{"compound": "3R-NbSe2", "method": "vdW-DF-cx", "volume [Å³ per atom]": 21.3, "experiment": "volume = 21.62 Å³/atom (diffraction)"}
{"compound": "K3GdBr6", "space_group": "P21/c", "method": "r²SCAN", "volume [Å³ per atom]": 36.4}